Zr2Co (I4/mcm): calculated and measured properties

Bulk modulus
- lab: 100 GPa (tetragonal CuAl2-type, 303 K, high-pressure synchrotron XRD)
- calculated, MACE-MPA-0 (machine-learned potential): 120.5 GPa
- calculated, PBEsol: 122.1 GPa
- calculated, r2SCAN: 108 GPa

Volume
- lab: 18.62 Å³/atom (diffraction)
- calculated, HSE03: 18.28 Å³/atom
- calculated, r²SCAN+D4: 18.5 Å³/atom
- calculated, LDA: 17.09 Å³/atom
- calculated, r2SCAN: 18.43 Å³/atom
- calculated, B3LYP: 19.61 Å³/atom
- calculated, PBE+D3: 17.68 Å³/atom
- calculated, vdW-DF3-opt2: 17.94 Å³/atom
- calculated, revPBE: 18.78 Å³/atom
- calculated, vdW-DF-cx: 17.73 Å³/atom
- calculated, SCAN+rVV10: 18.1 Å³/atom
- calculated, PBEsol: 17.64 Å³/atom
- calculated, BEEF-vdW: 18.51 Å³/atom
- calculated, optB86b-vdW: 17.95 Å³/atom
- calculated, PBE: 18.44 Å³/atom

Band gap
- lab: 0 eV (a metal, no gap)
- calculated, r²SCAN-L: 0.00 eV
- calculated, PBEsol: 0.00 eV
- calculated, SCAN+rVV10: 0.00 eV
- calculated, LDA: 0.00 eV
- calculated, r²SCAN+rVV10: 0.00 eV
- calculated, WC: 0.00 eV
- calculated, LAK: 0.00 eV
- calculated, v2-sregTM: 0.00 eV
- calculated, HISS: 0.00 eV
- calculated, PBE: 0.00 eV
- calculated, r2SCAN: 0.00 eV
- calculated, HSE06: 0.00 eV
- calculated, TPSS: 0.00 eV
- calculated, optB86b-vdW: 0.00 eV